First-principles data

[r²SCAN+rVV10] PaAu2 (P6/mmm), no spin: heat of formation = -0.53 eV per atom
[r2SCAN] Mg₃CdZn₁₂Te₁₆ (#119), (1 1 4) slab: E_surf = 0.32 J m-2
[a hybrid's calculation of manganese's light (HSE06 ΔSCF on r²SCAN+U's structure, scaled to measurement)] titanite-type CaAlTaO₅: Mn²⁺ emission energy = 2.078 eV
[the study of adsorption in HSE06+D4 (starting from r²SCAN's structures)] YNb₂Ga₄ (#139), (1 0 1) slab: H adsorption energy (HSE06+D4) = -0.71 eV, N adsorption energy (HSE06+D4) = -1.07 eV, HSE06+D4 adsorption energy difference (H minus N) = 0.36 eV
[r²SCAN+rVV10] Zn₄Se₃S (#121): volume = 21.6 Å³ per atom
[r2SCAN] Zr2CoCuSn2 (P3m1): largest local moment = 0.75 μB, net magnetization = 0.00 T, magnitude of the spin polarisation of the Fermi-level density of states = 0.00 %, energy of the lowest non-ferromagnetic order relative to the ferromagnetic state = -7 meV per magnetic atom
[r²SCAN+rVV10] Pt₃Rh₂Se₁₀ (#12), (0 0 1) slab: E_surf = 0.33 J m-2
[r2SCAN] Sc₂ZnAl₃Ge₄ (#6): compression modulus = 84 GPa
[r²SCAN, against HSE06's band edges] Nb9VO25 (I-4), Sb on V's site: EC − ED = 2.25 eV, ionization energy of the deepest defect level, measured from the nearer band edge = 1.26 eV
[r2SCAN] CuAu6Zn2 (P42/mnm): heat of formation = -0.14 eV per atom
[PBEsol] Y₃In (#194), (101̄1) slab: E_surf = 1.19 J m-2
[r2SCAN] Pt₂AgIn (#123): heat of formation = -0.37 eV per atom